* VSSe, two-dimensional crystal, +1% in-plane biaxial strain: PET-OMat-S (machine-learned potential) total energy per atom referenced to zero strain 1.963 meV/atom, mean in-plane stress (σxx + σyy)/2 (negative in compression) 1.034 N/m
* SnSbF in P-6m2, hexagonal: PBE+D3(BJ) lattice parameter a 4.547 Å, lattice constant c 3.421 Å, volumetric mass density 7.034 g/cm³, nearest-neighbor distance averaged over all atoms 2.795 Å, shortest F nearest-neighbour distance 2.625 Å, longest center-to-vertex distance in the F coordination polyhedron 2.625 Å
* NiCu2Zn in P4/mmm, +3% uniaxial strain along [001]: DFT (PBE) lattice parameter a 3.565 Å, lattice constant c 3.818 Å, volumetric mass density 8.598 g/cm³, nearest-neighbor distance averaged over all atoms 2.521 Å, shortest Ni nearest-neighbour distance 2.521 Å, longest center-to-vertex distance in the Ni coordination polyhedron 2.611 Å; vs measured: unstrained NiCu2Zn (P4/mmm): a = 3.635, c = 3.635 Å
* BiVC2 in P63mc, +2.4% biaxial strain in the (0001) plane, other dimensions held: DFT-LDA (remark: doubtful: the gap is so narrow that the bands may be crossed or inverted) calculated lowest direct bandgap 0.540 eV
* Fe in Fm-3m, cubic, in the ferromagnetic phase: DFT (PBEsol) lattice parameter a 3.421 Å, volumetric mass density 9.261 g/cm³, nearest-neighbor distance averaged over all atoms 2.419 Å; vs measured: Fe (Im-3m): density 7870 kg/m³ (at STP); Fe (fcc, Fm-3m): a = 3.59 Å (metastable fcc phase)
* Ta4Ru2C3N3 in P-62m, hexagonal, (10-10) in-plane biaxial strain of -1.5%: PET-OMAD-S (machine-learned potential) volume per atom 10.3 A^3/atom
* NbSSe in P-3m1, trigonal: PBE+D3(BJ) K0 54 GPa
* S in P3121, trigonal, (0001) in-plane biaxial strain of +0.75%: r2SCAN+D4 total energy per atom referenced to zero strain 0.056 meV/atom, average in-plane stress (tensile positive) 0.127 GPa
* Ti2PtNiSi4 in Pm, monoclinic, (001) in-plane biaxial strain of +1.6%: DFT (PBE) longest center-to-vertex distance in the Si coordination polyhedron 2.943 Å, out-of-plane strain ε⊥ for the (001) orientation -1.525 %
* Zn3P2 in Pn-3m, cubic: PW91 volume per atom 18.9 A^3/atom; vs measured: Zn3P2 (P42/nmc): volume 18.59 Å³/atom (diffraction)
* Ga2AlPAs2 in P3m1, trigonal: MACE-MPA-0 (machine-learned potential) (remark: without LO-TO splitting) highest Γ-point phonon frequency 388 1/cm
* In4P3Sb in P3m1, on the lattice of In4As3Sb: PET-OMat-S (machine-learned potential) elastic constant C44 22.01 GPa